DFT results

| Crystal | Symmetry | System | Theory | Remark | Result | experiment |
|---|---|---|---|---|---|---|
| Zr2Rh2BiSb | R3m | Sn substituting for Bi, 1 in 4 | DFT (PBE) | - | energy of substitution 0.0 eV | - |
| SnBiSbTe4 | R3m, rhombohedral | - | PET-MAD-S 1.6 (machine-learned potential) | doubtful: it includes the strain energy of another functional's geometry | formation energy per atom -0.2 eV per atom | - |
| ZrNbN2 | P-6m2, hexagonal | neutral Nb vacancy, 36-atom supercell | DFT (PBEsol) | - | average outward breathing displacement of the defect's nearest neighbours 0.114 Å; maximum change in position of a host atom 0.132 Å | - |
| MoFe2B4 | Immm, orthorhombic | - | DFT (PBEsol) | - | lattice parameter a 2.963 Å; lattice parameter b 3.069 Å; unit-cell parameter c 12.52 Å; ρ_calc 7.316 g/cc; mean nearest-neighbor separation 1.934 Å; closest atom–atom distance 1.780 Å | a = 2.984, b = 3.128, c = 12.7 Å (diffraction, on the paper's own axes) |
| GaAl3B2As6 | Cm, monoclinic | neutral B vacancy (site 2 of 2), 36-atom supercell, elemental reference states | SevenNet-0 (machine-learned potential) | - | energy of formation 0.0 eV | - |
| thorium monoantimonide | Fm-3m, cubic | - | r²SCAN+rVV10 | - | formation energy per atom -1.1 eV per atom | - |
| titanium nitride(10-10) surface | P63/mmc, hexagonal | d_slab = 5.0 Å | DFT (PBE) | doubtful: it includes the strain energy of another functional's geometry | surface energy per unit area 2.1 J m-2 | - |
| GaAl2BN4 | Aem2, orthorhombic | - | DFT (PBE) | - | volume 10 A^3/atom | - |
| gallium selenide | - | neutral Se vacancy in a sheet, 36-atom supercell | DFT-LDA | doubtful | ionization potential (IP) 5.5 eV | - |
| ScCoTeSe(11-20) surface | P3m1, trigonal | d_slab = 7.4 Å | DFT-LDA | - | average DOS within approximately ±0.2 eV of the Fermi level 1.121 states/eV per atom | - |
| rock-salt RbBr | Fm-3m | neutral Rb vacancy, 32-atom cell | DFT (PBEsol) | - | average outward breathing displacement of the defect's nearest neighbours 0.113 Å; maximum change in position of a host atom 0.113 Å | - |
| Ga4TeS3 | - | sheet | vdW-DF-cx | doubtful: it includes the strain energy of another functional's geometry | enthalpy of mixing from the two-dimensional end members GaS and GaTe of the same structure type 35.51 meV/atom | - |
| NbWS2Se2 | P3m1, trigonal | neutral Se antisite on the W site, 24-atom supercell | PBE+D3(BJ) | - | average DOS within approximately ±0.4 eV of the Fermi level 0.510 states/eV per atom | - |
| Cu3Au-type MnPt3(111) surface | - | d_slab = 9.1 Å | DFT (PBE) | - | total magnetic moment per atom 1.1 Bohr magnetons per atom | - |
| wurtzite BP | P63mc | (10-10) surface, 11.1 Å film | HSE06@PBE | - | computed minimum direct energy gap 2.300 eV | BP (F-43m): smallest direct gap = 4.25 eV (film, photo- and electroreflectance) |
| iridium(111) surface | - | d_slab = 11.2 Å | DFT (PBE) | - | mean nearest-neighbor separation 2.706 Å; distance between the top and bottom atomic planes of the slab 8.836 Å; closest atom–atom distance 2.699 Å | - |
| ThNi2P2 | P4/nmm, tetragonal | - | DFT (PBEsol) | - | volume 15 A^3/atom | - |
| NaAu2 | Fd-3m, cubic | Hf at the Na position, 1-in-8 replacement | DFT (PBE) | - | lattice parameter a 7.909 Å; average of the 16 shortest interatomic distances from the doping site 3.282 Å; relative change in volume per atom -1.168 % | - |
| La2CuAl7 | P4mm, tetragonal | - | r2SCAN meta-GGA | - | lattice parameter a 4.316 Å; unit-cell parameter c 10.93 Å | - |
| α-TiNBr | Pmmn | sheet, 2 layers | r²SCAN+rVV10 | - | electron affinity χ 5.7 eV | - |
| omega-titanium(10-10) surface | - | d_slab = 6.6 Å | SevenNet-l3i5 (machine-learned potential) | - | surface energy per unit area 1.7 J m-2 | Ti (phase not stated): mean surface energy = 1.7 J/m² (high temperature, printed temperature unit doubtful) |
| InSbSe3 | C2/m, monoclinic | sheet, 1 layer thick | PBE+D3(BJ) | - | workfunction 5.4 eV | - |
| Ti4Cu2O | F-43m, cubic | Zn at the Cu position (6-fold site), 1-in-8 replacement | PW91 | doubtful: it includes the strain energy of another functional's geometry | energy of substitution -0.3 eV | - |
| Sn2GeSi | R3m, rhombohedral | - | DFT (PBE) | - | lattice parameter a 4.344 Å; unit-cell parameter c 21.28 Å | - |